{"compound": "MnFePd3Ni3", "space_group": "Pmm2", "method": "DFT (PBEsol)", "DOS within ~0.2 eV of E_F [states/eV per atom]": 0.720, "spin polarization near E_F [%]": -37.25, "largest on-site spin moment [μ_B]": 3.596}
{"compound": "Sc2Zr2Al3", "space_group": "P6/mmm", "system": "on the lattice of Sc2Ta2Al3", "method": "DFT (PBE)", "DOS within ~0.2 eV of E_F [states/eV per atom]": 0.738}
{"compound": "MgFeO3", "space_group": "R-3", "method": "DFT (PBEsol)", "theoretical bandgap energy [eV]": 0.00}
{"compound": "CoCrS2Br2", "system": "sheet", "method": "DFT-LDA", "DOS within ~0.2 eV of E_F [states/eV per atom]": 0.239, "spin polarization near E_F [%]": 23.89, "largest on-site spin moment [μ_B]": 2.636}
{"compound": "Hf2TaNbC4", "space_group": "Imma", "system": "Imma order with 62% unlike pairs", "method": "DFT (PBE)", "ΔE_f [eV/atom]": -0.85}
{"compound": "Sr2TiIrS6", "space_group": "I4/m", "system": "at 3 GPa", "method": "DFT (PBE)", "cell parameter a [angstrom]": 6.223, "cell parameter along the c axis [angstrom]": 10.41, "mass density [g/cm^3]": 5.004, "mean nearest-neighbour (NN) spacing [angstrom]": 2.487, "shortest Ir–neighbor distance in the first coordination shell [angstrom]": 2.341, "maximum distance from Ir to its first-shell neighbors [angstrom]": 2.499}
{"compound": "silicon carbide (SiC)", "space_group": "Pmma", "measured": "SiC (27-layer polytype, R3m): volume 10.34 Å³/atom (diffraction)", "method": "GFN1-xTB (tight binding)", "remark": "doubtful: it relaxed to a cell whose proportions differ from the given one's by over 8%", "atomic volume [Å^3/atom]": 11.6}
{"compound": "tetradymite-type Sb2SeTe2", "space_group": "R-3m", "system": "+2.4% uniaxial strain parallel to [0001]", "measured": "unstrained Sb2SeTe2 (rhombohedral tetradymite-type, R-3m): highest zone-centre phonon 168 cm⁻¹ (300 K, polarised micro-Raman)", "method": "PBE+D3(BJ)", "remark": "without LO-TO splitting", "ω_max(Γ) [cm⁻¹]": 182}
{"compound": "Ga2BAs3", "space_group": "Imm2", "method": "DFT (PBE)", "lowest optical phonon frequency at Γ (imaginary shown as negative) [cm⁻¹]": 75.45}
{"compound": "kotoite (Mg3B2O6)", "system": "-1.5% isotropic strain within the (010) plane", "measured": "Mg3B2O6 (Pnnm): a = 4.497, b = 5.398, c = 8.416 Å (diffraction, on the paper's own axes); unstrained Mg3B2O6 (kotoite, Pnnm): density 3.11 g/cm³", "method": "DFT (PBEsol)", "cell parameter a [angstrom]": 4.435, "length of lattice vector b [angstrom]": 5.428, "cell parameter along the c axis [angstrom]": 8.299, "mass density [g/cm^3]": 3.167, "mean nearest-neighbour (NN) spacing [angstrom]": 1.564, "shortest Mg–neighbor distance in the first coordination shell [angstrom]": 2.022}
{"compound": "HgZnIn4O8", "space_group": "F-43m", "method": "SevenNet-0 (machine-learned potential)", "atomic volume [Å^3/atom]": 14.1}
{"compound": "hexagonal tungstic oxide", "space_group": "P6/mmm", "measured": "WO3 (hexagonal, P6/mmm): band gap 2.74 eV (nanostructure, UV-vis diffuse reflectance)", "method": "r²SCAN+rVV10", "theoretical bandgap energy [eV]": 0.94}
{"compound": "InGaO3", "space_group": "R3c", "system": "-3% isotropic strain within the (11-20) plane", "method": "DFT (PBE)", "remark": "doubtful", "hole effective mass (harmonic mean over directions) [m₀]": 1.524}
{"compound": "Ga3ScO6", "space_group": "R-3", "system": "R-3-type order, 50% pairs of dissimilar atoms", "method": "MACE-MPA-0+D3(BJ) (machine-learned potential)", "atomic volume [Å^3/atom]": 10.3}
{"compound": "PtCo2Ni", "space_group": "P3m1", "method": "revTPSS", "magnetization M [μB per atom]": 1.14}
{"compound": "BaPbO2", "space_group": "P4/mmm", "method": "HSE06@PBE", "theoretical bandgap energy [eV]": 1.41}
{"compound": "Mn2PBr", "space_group": "Cm", "system": "+2% uniaxial strain parallel to [100]", "method": "PET-OMat-S (machine-learned potential)", "remark": "doubtful: it relaxed to a cell whose proportions differ from the given one's by over 8%", "atomic volume [Å^3/atom]": 18.2}
{"compound": "Co3Cu3Sn2", "space_group": "Pmm2", "system": "+1.2% uniaxial strain parallel to [100]", "method": "DFT (PBE)", "DOS within ~0.2 eV of E_F [states/eV per atom]": 0.915, "spin polarization near E_F [%]": -46.41, "largest on-site spin moment [μ_B]": 1.080}
{"compound": "Pb3Sn2S2Se3", "space_group": "R3m", "system": "-3% isotropic strain within the (001) plane", "method": "DFT (PBEsol)", "strain energy per atom [meV atom⁻¹]": 11.78, "avg. in-plane stress (+ = tension) [GPa]": -2.395}
{"compound": "hexagonal close-packed nickel", "measured": "Ni (Fm-3m): saturation moment per atom 0.604 μB (extrapolated to 0 K)", "method": "r2SCAN meta-GGA", "remark": "doubtful", "magnetization M [μB per atom]": 0.75}
{"compound": "SnPtS4", "space_group": "P2/m", "method": "PBE+D3(BJ)", "bulk modulus K [GPa]": 45}
{"compound": "Ba3Zr2S4Te3", "space_group": "I4mm", "system": "under 2 GPa", "method": "DFT (PBE)", "(V − V_0)/V_0 [%]": -4.815}
{"compound": "zinc metavanadate (ZnV2O6)", "space_group": "C2", "method": "DFT (PBEsol)", "remark": "doubtful", "hole effective mass (harmonic mean over directions) [m₀]": 2.862}
{"compound": "GaAlPSb", "space_group": "R3m", "method": "PET-OMAD-S (machine-learned potential)", "Hill-averaged shear modulus G_H [GPa]": 29.38, "aggregate Young's modulus Y (VRH) [GPa]": 75.82, "elastic stiffness constant C11 [GPa]": 98.73, "elastic stiffness constant C12 [GPa]": 37.80, "elastic stiffness constant C13 [GPa]": 38.26, "elastic stiffness constant C33 [GPa]": 118.0}
{"compound": "Hf4C3N", "space_group": "R-3m", "method": "DFT (PBE)", "atomic volume [Å^3/atom]": 12.5}
{"compound": "PtNiSi2", "space_group": "Pmc21", "method": "optB86b-vdW", "DOS within ~0.2 eV of E_F [states/eV per atom]": 0.242}
{"compound": "PbGa", "space_group": "Pm-3m", "method": "DFT (PBE)", "mass density [g/cm^3]": 8.908, "mean nearest-neighbour (NN) spacing [angstrom]": 3.225, "cell parameter a [angstrom]": 3.724, "minimum nearest-neighbour distance for Pb [angstrom]": 3.225}
{"compound": "GeSi5", "space_group": "P3m1", "method": "MACE-MPA-0 (machine-learned potential)", "ΔE_f [eV/atom]": 0.01}
{"compound": "GeSiAs2O", "space_group": "Cc", "system": "fixed GeSiSb2O cell", "method": "r²SCAN+D3(BJ)", "theoretical E_g (direct) [eV]": 1.478}
{"compound": "GeTaCSn", "space_group": "Pmm2", "method": "DFT (PBEsol)", "atomic volume [Å^3/atom]": 19.5}
{"compound": "Hf3Ta2Al3", "space_group": "P6_3/mcm", "method": "MACE-MPA-0 (machine-learned potential)", "elastic stiffness constant C44 [GPa]": 60.96, "polycrystalline Poisson's ratio ν (Hill average)": 0.318, "longitudinal acoustic velocity (polycrystalline average) [km s⁻¹]": 4.442, "aggregate shear-wave velocity V_S [km s⁻¹]": 2.293, "elastic Debye temperature θ_D [K]": 288.2}
{"compound": "GaAlN2", "space_group": "P4/mmm", "measured": "Al0.5Ga0.5N (alloy, P63mc): electronic permittivity 4.4 (film, in the basal plane, infrared ellipsometry)", "method": "DFT (PBEsol)", "lowest optical phonon frequency at Γ (imaginary shown as negative) [cm⁻¹]": 223.4, "mean electronic dielectric constant ε_∞": 6.497, "n_avg (long-wavelength limit, mean over directions)": 2.549, "optical birefringence (extraordinary minus ordinary)": 0.004}